Computed values

Task: estimate the BLYP result for InAlNi (#216).
Answer: average volume per atom 19 Å3/atom

Q: What does PET-OMat-S (machine-learned potential) give for 8H-carborundum (at a pressure of 2.5 GPa)?
A: The average volume per atom is 10 Å3/atom.
Measurements on SiC (8-layer polytype, P63mc) at ambient pressure find a volume of 10.34 Å³/atom (diffraction).